crystal & space group & case & functional & remark & result & experimental value \\
\hline
BaK$_{3}$ & #225 & - & PBE+D4 & doubtful & mean Fermi velocity 4.732 10⁵ m/s & - \\
WNi & P4/mmm & -2.4% biaxial strain in the (001) plane & PBEsol & - & mean Fermi velocity 3.969 10⁵ m/s; energy relative to the unstrained cell 18.31 meV/atom; mean in-plane stress, positive in tension -9.057 GPa & - \\
α-tantalum hemicarbide & - & biaxial ε$_{∥}$ = -1%, (0001) plane & WC & doubtful & mean Fermi velocity 3.985 10⁵ m/s & - \\
hcp aluminum & - & - & PW91 & doubtful & mean Fermi velocity 14.56 10⁵ m/s & - \\
cubic rhenium trioxide & - & - & r2SCAN & - & mean Fermi velocity 8.710 10⁵ m/s & - \\
CsCl-type CaPd & Pm-3m & - & LDA & doubtful & mean Fermi velocity 4.173 10⁵ m/s & - \\
platinum diselenide & #164 & at the lattice parameters of PtS$_{2}$ & PBE & doubtful & mean Fermi velocity 5.015 10⁵ m/s & - \\
PtAg & #194 & - & PBEsol & - & mean Fermi velocity 8.510 10⁵ m/s & - \\
YAlAs2 & P4/mmm & - & LDA & - & mean Fermi velocity 6.038 10⁵ m/s; shear modulus (Hill average) 42.06 GPa; Young's modulus (Hill average) 107.7 GPa; elastic constant C11 152.3 GPa; elastic constant C12 67.30 GPa; elastic constant C13 32.23 GPa & - \\
L12 Pt$_{3}$Ag & #221 & - & PBE+rVV10L & - & mean Fermi velocity 4.142 10⁵ m/s & - \\
InBSb2 & R3m & - & r2SCAN & doubtful & mean Fermi velocity 4.375 10⁵ m/s & - \\
Mg2TlCd & F-43m & - & MS2 & doubtful & mean Fermi velocity 11.98 10⁵ m/s & - \\
RuCu$_{3}$ & #65 & at the lattice parameters of CoCu$_{3}$ & PBE & - & mean Fermi velocity 5.213 10⁵ m/s & - \\
δ-TaN & Fm-3m & - & rVV10 & - & mean Fermi velocity 9.520 10⁵ m/s & - \\
ZrCrN$_{2}$ & #187 & - & LAK & - & mean Fermi velocity 1.751 10⁵ m/s & - \\
Ti2SeS & Imm2 & +0.75% biaxial strain in the (100) plane & LDA & - & mean Fermi velocity 2.347 10⁵ m/s; energy relative to the unstrained cell 1.525 meV/atom; mean in-plane stress, positive in tension 2.230 GPa & - \\
Ag & Fm-3m & - & PBEsol & - & mean Fermi velocity 14.14 10⁵ m/s; shear modulus (Hill average) 35.66 GPa; Young's modulus (Hill average) 97.29 GPa; elastic constant C11 144.6 GPa; elastic constant C12 106.7 GPa; elastic constant C44 54.35 GPa & shear modulus = 29 GPa (fcc), Young's modulus = 82.7 GPa (293 K, isotropic aggregate), C11 = 124 GPa (single crystal, 300 K), C12 = 93 GPa (single crystal, 300 K), C44 = 46.1 GPa (A1, single crystal, 298 K, adiabatic) \\
ZrPb$_{3}$ & #139 & - & PBEsol & doubtful & mean Fermi velocity 4.917 10⁵ m/s; Drude plasma energy (in the basal plane) 4.846 eV & - \\
HfCrN$_{2}$ & #187 & - & PBEsol & - & mean Fermi velocity 1.609 10⁵ m/s & - \\
ordered Ta$_{0.5}$Nb$_{0.5}$As$_{0.5}$P$_{0.5}$ & #44 & at 2.5 GPa & LDA & doubtful & mean Fermi velocity 3.311 10⁵ m/s & - \\
AuIn & P4/mmm & +2% uniaxial strain along [001] & PBE & doubtful & mean Fermi velocity 11.29 10⁵ m/s & - \\
B11 TiAg & - & - & PW91 & doubtful & mean Fermi velocity 2.669 10⁵ m/s & - \\
NiAs-type platinum monobismuthide & #194 & - & PBEsol & - & mean Fermi velocity 8.737 10⁵ m/s; shear modulus (Hill average) 32.97 GPa; Young's modulus (Hill average) 90.83 GPa; elastic constant C11 155.8 GPa; elastic constant C12 111.4 GPa; elastic constant C13 88.49 GPa & - \\
cadmium antimonide & #123 & - & rVV10 & doubtful & mean Fermi velocity 10.05 10⁵ m/s & - \\